DFT results

| formula | space group | case | method | remark | result | observed |
|---|---|---|---|---|---|---|
| FeCoPtNi | Pmmm | - | WC | - | density of states N(E) averaged over approximately EF ± 0.2 eV 0.701 states/eV per atom; spin polarisation in the vicinity of the Fermi level -37.50 %; largest atomic spin magnetic moment 2.855 μ_B | - |
| Sr₂NbTiO₆ | P4/mmm | +2% uniaxial strain along [001] | optB86b-vdW | - | density of states N(E) averaged over approximately EF ± 0.2 eV 0.205 states/eV per atom | - |
| Cu3Au-type TiPt₃ | - | - | DFT (r2SCAN) | - | density of states N(E) averaged over approximately EF ± 0.2 eV 0.352 states/eV per atom; mean Fermi speed 2.843 10⁵ m/s; Hill shear modulus 119.0 GPa; polycrystalline Young's modulus (Hill) 309.6 GPa; elastic stiffness coefficient c11 374.5 GPa; elastic stiffness coefficient c12 200.5 GPa | - |
| MoAlB MAB phase | Cmcm | - | rev-vdW-DF2 | - | density of states N(E) averaged over approximately EF ± 0.2 eV 0.236 states/eV per atom | - |
| FePtPdNi | Pmmm | - | DFT (PBEsol) | - | density of states N(E) averaged over approximately EF ± 0.2 eV 0.840 states/eV per atom; mean Fermi speed 3.019 10⁵ m/s; spin polarisation in the vicinity of the Fermi level -55.90 %; largest atomic spin magnetic moment 3.223 μ_B | - |
| α-Ta2C | P-3m1 | - | revPBE | doubtful: the k-mesh, or the interpolation on it, may be too coarse | density of states N(E) averaged over approximately EF ± 0.2 eV 0.241 states/eV per atom; mean Fermi speed 4.125 10⁵ m/s | - |
| CoV₂ | Fm3̄m | - | DFT (LDA) | - | density of states N(E) averaged over approximately EF ± 0.2 eV 1.715 states/eV per atom; mean Fermi speed 2.352 10⁵ m/s | - |
| Na₂ZnVO₄ | P6̄m2 | - | PW91 | - | density of states N(E) averaged over approximately EF ± 0.2 eV 0.160 states/eV per atom | - |
| Lu₂PN | P4/mmm | - | DFT (PBE) | - | density of states N(E) averaged over approximately EF ± 0.2 eV 0.064 states/eV per atom | - |
| rock salt HgTe | - | started as R-3m | DFT (PBEsol) | - | density of states N(E) averaged over approximately EF ± 0.2 eV 0.559 states/eV per atom; mean Fermi speed 8.730 10⁵ m/s; Hill shear modulus 19.58 GPa; polycrystalline Young's modulus (Hill) 52.94 GPa; Poisson's ratio (Hill) 0.352; longitudinal wave velocity of the polycrystalline aggregate 2.920 km s⁻¹ | HgTe (F-43m): shear modulus 14.7 GPa, Young's modulus 39.4 GPa (290 K, Hill average from single-crystal stiffnesses), Poisson's ratio 0.35 (290 K, Hill average from single-crystal stiffnesses), longitudinal speed of sound 2.76 km/s (298 K) |
| Ti₅C₂N₃ | I4/mmm | on the lattice of Hf5C2N3 | DFT (PBEsol) | - | density of states N(E) averaged over approximately EF ± 0.2 eV 0.468 states/eV per atom | - |
| hcp Cu | P6₃/mmc | +2.25% biaxial strain in the (10-10) plane | LAK | - | density of states N(E) averaged over approximately EF ± 0.2 eV 0.310 states/eV per atom; mean Fermi speed 10.26 10⁵ m/s | - |
| PdNi₃Si₂ | P3̄m1 | at 3 GPa | optB86b-vdW | - | density of states N(E) averaged over approximately EF ± 0.2 eV 0.541 states/eV per atom | - |
| D023 HfAl₃ | I4/mmm | -2% uniaxial strain along [001] | DFT (LDA) | - | density of states N(E) averaged over approximately EF ± 0.2 eV 0.292 states/eV per atom | - |
| Bi₂Te | P4/nmm | on the lattice of Sb2Te | r2SCAN+D3(BJ) | - | density of states N(E) averaged over approximately EF ± 0.2 eV 0.538 states/eV per atom | - |
| CdAg | Pm-3m | - | DFT (PBEsol) | - | density of states N(E) averaged over approximately EF ± 0.2 eV 0.249 states/eV per atom; mean Fermi speed 14.60 10⁵ m/s; Hill shear modulus 21.42 GPa; polycrystalline Young's modulus (Hill) 59.97 GPa; elastic stiffness coefficient c11 103.8 GPa; elastic stiffness coefficient c12 98.22 GPa | - |